formula	symmetry	system	theory	remark	volume [Å³/atom]	experimental value
Sc3NiZn2	P4/mmm	-	DFT (PBEsol)	-	17.0	-
AuClCsK	R3m	-	DFT (r2SCAN)	-	39.3	-
Cu2SiS2Se	Imm2	-	PET-MAD-S 1.6 (machine-learned potential)	-	18.5	-
Sn3Si	Pmma	-	hybrid DFT (HSE06)	-	30.9	-
GeSi<sub>4</sub>Sn<sub>3</sub>	P2	under uniaxial strain of +2.4% in the [001] direction	r²SCAN+SOC	-	25.8	-
AlAs<sub>4</sub>Ga<sub>2</sub>In	Amm2	under uniaxial strain of -2% in the [100] direction	DFT (r2SCAN)	-	23.9	-
Pb<sub>2</sub>S<sub>2</sub>Se<sub>3</sub>Zn<sub>3</sub>	R3m	-	PBE0	-	27.0	-
BeCdZn2S4	I-42m	-	hybrid DFT (HSE06)	-	19.5	-
K2AgSb	Cmcm	-2.25% uniaxial strain along [100]	PET-OMat-S+D3(BJ) (machine-learned potential)	-	32.4	unstrained K2AgSb (C2221): volume 33.97 Å³/atom (diffraction)
Ga2AlNAs2	P3m1	-	DFT-LDA	-	18.4	-
V6CN2	P312	-	DFT (r2SCAN)	-	10.5	-
Nb<sub>3</sub>NiPd<sub>2</sub>Ti<sub>6</sub>	Cmmm	-	PET-OMat-S (machine-learned potential)	-	16.3	-
anatase O<sub>2</sub>Ti	I4<sub>1</sub>/amd	under uniaxial strain of +0.8% in the [001] direction	DFT-LDA	-	11.1	unstrained O2Ti (I41/amd): volume 11.35 Å³/atom (298 K, diffraction)
Cl<sub>4</sub>Cs<sub>2</sub>I<sub>2</sub>Te	I4/mmm	at 4.5 GPa	DFT-LDA	-	28.8	-
BiRhCl6	C2	-	PET-MAD-S 1.6+D3(BJ) (machine-learned potential)	-	26.1	-
AlGa<sub>3</sub>Sc<sub>4</sub>	Cm	-	DFT (PBEsol)	-	19.1	-
Al<sub>5</sub>W	R32	under uniaxial strain of +1.2% in the [1-100] direction	EAM (force field)	doubtful: it relaxed to a cell whose proportions differ from the given one's by over 8%	17.1	-
AlCu<sub>4</sub>GaS<sub>6</sub>	Cm	-	hybrid DFT (HSE06)	-	18.5	-
SnGeSeTe	P4mm	-	hybrid DFT (HSE06)	doubtful: the cell's symmetry or starting geometry may have kept it from a lower structure	28.1	-
KLiZnTe2	P3m1	-	SevenNet-l3i5 (machine-learned potential)	-	30.4	-
BaZnO2	Cmcm	+2% biaxial strain in the (010) plane	hybrid DFT (HSE06)	-	15.9	unstrained BaZnO2 (P3121): volume 16.84 Å³/atom (diffraction)
Al<sub>2</sub>GaN<sub>4</sub>Sc	Cmmm	at 16 GPa	r²SCAN+rVV10	-	8.9	-
Mg2Zn3S4Te	R3m	-	DFT (r2SCAN)	-	22.6	-
AgCu6Ge	P-6m2	-	MACE-MPA-0 (machine-learned potential)	-	13.2	-
CCr<sub>2</sub>Ge<sub>2</sub>La	P4/mmm	-	MACE-MPA-0 (machine-learned potential)	-	15.5	-
BaZn3Al	I4mm	-	optB88-vdW	-	22.4	-
ZrNi2P2	I4/mmm	-	WC	-	12.8	-
BiCa<sub>4</sub>Cl<sub>2</sub>P	P2/m	-	hybrid DFT (HSE06)	-	28.8	-
NiTa<sub>3</sub>W<sub>2</sub>	P4/mmm	-	SOGGA	-	15.7	-
RbAg2H2F	I4/mmm	-	DFT (PBEsol)	-	16.3	-
FeB-type HfSi	-	biaxial ε<sub>∥</sub> = +1%, (100) plane	DFT (r2SCAN)	-	17.1	unstrained HfSi (Pnma): volume 16.97 Å³/atom (diffraction)
CdHg<sub>4</sub>S<sub>5</sub>	R3m	-	PET-MAD-S 1.6 (machine-learned potential)	-	26.0	-